Simulation summary

CuMg2AlTe4 (space group I-4) by r2SCAN meta-GGA -> shear modulus 19 GPa, Young's modulus 49 GPa
CoNiGaAs (space group Pmn2_1), spin polarisation off by r2SCAN meta-GGA -> shear modulus 60.7 GPa, Young's modulus 161 GPa
NbVC2 (space group R-3m) by r2SCAN meta-GGA -> shear modulus 214 GPa, Young's modulus 515 GPa
Fe3(BO3)2 (space group Pnnm) by r²SCAN+U -> shear modulus 54 GPa, Young's modulus 144 GPa
Sr2Ga2SiO7 (space group P2_1) by r2SCAN meta-GGA -> shear modulus 48 GPa, Young's modulus 124 GPa
K2Ag4S3 (space group C2/m) by r²SCAN+rVV10 -> shear modulus 16 GPa, Young's modulus 43 GPa
Ti3VFe4Sb4 (space group P-43m) by r2SCAN meta-GGA -> shear modulus 63 GPa, Young's modulus 155 GPa
Cs2TeO3 (space group P-3m1) by r2SCAN meta-GGA -> shear modulus 5 GPa, Young's modulus 15 GPa
ScMnNi (space group Imma) by r2SCAN meta-GGA -> shear modulus 65 GPa, Young's modulus 164 GPa
WMoS8 (space group P1) by r²SCAN+rVV10 -> shear modulus 16 GPa, Young's modulus 40 GPa
GaSn3Sb (space group C2/m) by r²SCAN+rVV10 -> shear modulus 27 GPa, Young's modulus 69 GPa
MgGaZrN3 (space group R3m) by r2SCAN meta-GGA -> shear modulus 103 GPa, Young's modulus 259 GPa
Ti3GaC (space group Cmcm) by r2SCAN meta-GGA -> shear modulus 115 GPa, Young's modulus 277 GPa
Cu20Be6Si (space group Fm-3m) by r2SCAN meta-GGA -> shear modulus 52 GPa, Young's modulus 141 GPa
VMn6C3 (space group P6_3mc) by r2SCAN meta-GGA -> shear modulus 87 GPa, Young's modulus 217 GPa
Ti5Mn7Sn4 (space group P-43m) by r2SCAN meta-GGA -> shear modulus 42 GPa, Young's modulus 110 GPa
InSn2Sb (space group I-42d) by r²SCAN+rVV10 -> shear modulus 21 GPa, Young's modulus 54 GPa
CoSn (space group P6/mmm) by r2SCAN meta-GGA -> shear modulus 65 GPa, Young's modulus 163 GPa
ThFe3Ni2 (space group P6/mmm) by r2SCAN meta-GGA -> shear modulus 43 GPa, Young's modulus 118 GPa
NaAlGe2Se2 (space group R3m) by r²SCAN+rVV10 -> shear modulus 14 GPa, Young's modulus 37 GPa
Tl2Sb4S (space group R-3m) by r²SCAN+rVV10 -> shear modulus 19 GPa, Young's modulus 46 GPa
MnTe (space group P4/nmm) by r²SCAN+rVV10 -> shear modulus 14 GPa, Young's modulus 33 GPa [experiment: MnTe (F-43m): Young's modulus 34 GPa (film, nanoindentation on the)]
LaMn3V4O12 (space group Im-3) by r²SCAN+U -> shear modulus 95 GPa, Young's modulus 249 GPa
ZnSeBr4 (space group I-4) by r2SCAN meta-GGA -> shear modulus 9 GPa, Young's modulus 21 GPa